First-principles data

Compound  Space group  Case  lab value  Functional  Remark  Highest spin magnetic moment among all atomic sites [μB]
manganese(IV) oxide (MnO2)  Pnnm  -  MnO2 (rutile, P42/mnm): ordered moment 2.34 μB (for Mn, neutron scattering)  HSE06 hybrid DFT  -  2.836
Mg3MoO6  R-3  neutral Mg interstitial, 40-atom cell  -  r2SCAN+rVV10  doubtful: differences from other cells or methods may come from unequal k-meshes, smearings or other settings  0.556
chromium gallium selenide CrGaSe3  Cmc21  -  -  PBE0-1/3  -  3.194
Ca2MnN3  P-1  (001) surface, 5.8 Å film  -  r2SCAN meta-GGA  -  0.762